Simulation summary

[GGA-PBE] InGaN2 (P-4m2), +2% uniaxial strain along [100]: cell volume per atom = 14 A^3/atom
[LDA] SiC (R-3m): cell volume per atom = 11 A^3/atom; vs lab value: SiC (R3m): volume 10.35 Å³/atom (diffraction)